Crystal	Symmetry	Case	observed	Theory	Remark	Result
Ca13Mg8Te7O42	R3	-	-	r2SCAN	-	average volume per atom 11.7 Å^3/atom
orthorhombic niobium boride (Nb₂B₃)	Cmcm, #63	-	-	r2SCAN	-	average volume per atom 10.1 Å^3/atom
rhombohedral Cs₄GeBr₃Cl₃	R3c, #161	-	-	r2SCAN+rVV10	-	average volume per atom 39.0 Å^3/atom
cubic intermetallic BaPdPb	P2₁3, #198	-	-	r2SCAN+rVV10	-	net magnetic moment μ 0.00 μ_B/atom
orthorhombic cesium bromide (CsBr₃)	Pnma, #62	-	-	DD-r2SCANH with spin-orbit coupling	-	computed energy gap 4.32 eV
cubic beryllium rhodium oxide (BeRh₂O₄)	Fd3̄m, #227	temperature: 300	-	r2SCAN	-	lattice contribution to the thermal conductivity at 300 K, maximized over direction (Boltzmann equation, r2SCAN functional) 33.95 W/(m·K); isotropic average of the lattice thermal conductivity tensor at 300 K without isotopic disorder (phonon Boltzmann equation, r2SCAN meta-GGA) 33.99 W/(m·K); 4-phonon to total scattering rate ratio for heat-carrying modes (phonon BTE, r2SCAN, 300 K) 2 %; κ-weighted median phonon MFP (r2SCAN, BTE, 300 K) 72.0 nm
InAlSiO4	P21/c	-	-	r2SCANh	-	ΔEf -2.69 eV per atom
tetragonal potassium magnesium indium phosphide (KMg₂InP)	P4/nmm, #129	-	-	r2SCAN+rVV10	-	flat-surface solar absorptance 53 %; LSPR quality factor −ε′/ε″ (λ = 633 nm) 0.00; reflectance R at λ = 633 nm 44 %; visible light transmission (VLT) at 10 nm film thickness 36 %; reflectivity difference ΔR between polarisations at λ = 633 nm 3 points
wurtzite BP	P63mc	-	-	r2SCAN with independent particles and HSE06's gap, where absorption reaches 1 per μm	by direct transitions alone, 2.13 eV above the indirect gap	absorption onset (α = 1 μm⁻¹) 3.84 eV
monoclinic Sr(N₃)Cl	P2₁/m, #11	-	-	r2SCAN+rVV10	-	average volume per atom 16.6 Å^3/atom
half-Heusler TiIrAs	-	-	-	r2SCAN	-	ΔEf -0.97 eV per atom
tetragonal rubidium ruthenium phosphide (RbRu₂P₂)	I4/mmm, #139	-	-	r2SCAN	-	average volume per atom 21.5 Å^3/atom
Cu3AsS4	Pmn21	-	smallest direct gap 1.44 eV (optical and photocurrent spectra)	HSE06	-	computed Eg^dir 0.94 eV
rhombohedral Li₄SeBr₂	R3m, #160	-	-	r2SCAN+D4	-	ΔEf -1.56 eV per atom
hexagonal yttrium hydride (Y₃H₂)	P6₃/mmc, #194	-	-	r2SCAN+rVV10	-	width of the hyperbolic energy window 0.00 eV; C* (CIE L*C*h) 2; L* 79; CIELAB red–green component 1; b* component in CIE L*a*b* color space -1; lowest principal plasma energy 1.75 eV
rhombohedral KPb₃SbTe₅	R3m, #160	-	-	r2SCAN+rVV10	-	frequency of the lowest-lying optical mode 26 cm-1; wavenumber of the highest vibrational mode at the Brillouin zone center with TO–LO splitting 160 cm-1
tetragonal intermetallic ScAu₂	I4/mmm, #139	-	-	PBE	-	net magnetic moment μ 0.00 μ_B/atom
HgCdS2	Pmn21	-	-	r2SCAN+rVV10	-	net magnetic moment μ 0.00 μ_B/atom
GaAsH2Cl2	Pmmn	-	-	r2SCAN+D4	-	theoretical density 2.84 g cm⁻³; energy relative to competing phases 6 meV/atom
monoclinic lead niobium oxide (PbNb₂O₆)	C2/c, #15	-	PbNb2O6 (changbaiite (trigonal), R3m): refractive index 2.485 (at 589 nm, along c)	r2SCAN, of the electrons alone, at long wavelengths	-	optical index n 2.390; birefringence magnitude 0.235
rhombohedral calcium magnesium gallium nitride (CaMg₂GaN₃)	R3m, #160	-	-	r2SCAN	-	electronic part of the relative permittivity (εel) 5.71; min. optical phonon freq. (Γ point) 139 cm-1; wavenumber of the highest vibrational mode at the Brillouin zone center with TO–LO splitting 746 cm-1; average frequency of the IR-active modes 294 cm-1
orthorhombic perovskite YGaO₃	-	temperature: 300	-	Boltzmann equation in r2SCAN	-	r2SCAN direction-averaged lattice thermal conductivity κL at 300 K 7.1 W/(m·K)
tetragonal Bi₂OS₂	P4/nmm, #129	-	optical gap 0.99 eV (from a Tauc plot that assumes a direct transition, at an unstated temperature, by diffuse reflectance, on a powder)	HSE06	-	computed Eg^dir 1.28 eV
LiGaSe2	I4/mcm	-	LiGaSe2 (Pna21): volume 22.98 Å³/atom (diffraction)	HSE06+D3	-	average volume per atom 19.7 Å^3/atom
tetragonal barium lead tungsten oxide (BaPbW₂O₈)	I4̄, #82	-	-	Slack's formula on r2SCAN's elastic constants	-	κL (Slack, 300 K) 0.7 W/(m·K)
RbYBr4	Cmc21	-	-	r2SCAN	-	ΔEf -2.10 eV per atom
cubic cesium oxide (Cs₂O)	Fm3̄m, #225	-	Cs2O (anti-CdCl2 type, R-3m): formation enthalpy -346 kJ/mol	r2SCAN	-	ΔEf -1.04 eV per atom
cubic intermetallic La₆ScTl	Fm3̄m, #225	-	-	anisotropic Eliashberg theory in PBEsol	-	anisotropic Eliashberg Tc 3.7 K
Cu3TaTe4	P-43m	gap: HSE06, wavelength: 1550, thickness: 500	-	r2SCAN+rVV10 with independent particles and HSE06's gap, where absorption reaches 1 per μm	by direct transitions alone, 0.55 eV above the indirect gap	absorption onset (α = 1 μm⁻¹) 2.28 eV
tetragonal TeO₂	P4̄2₁m, #113	-	TeO2 (alpha-TeO2 (paratellurite), P41212): smallest direct gap 3.79 eV (powder, diffuse reflectance spectroscopy)	PBEsol	-	computed Eg^dir 3.47 eV
tetragonal intermetallic PtCd₃	P4/mmm, #123	-	-	r2SCAN	-	flat-surface solar absorptance 23 %; LSPR quality factor −ε′/ε″ (λ = 633 nm) 1.10; reflectance R at λ = 633 nm 75 %; visible light transmission (VLT) at 10 nm film thickness 32 %
orthorhombic LiWSbO₆	Pbcn, #60	-	-	the Bethe-Salpeter equation (on r2SCAN's bands)	-	BSE binding energy of the lowest singlet exciton 0.340 eV; first bright exciton energy above S1 137 meV; splitting between the lowest singlet and the first non-dark singlet 32 meV; singlet–triplet exchange splitting of the lowest exciton 27.9 meV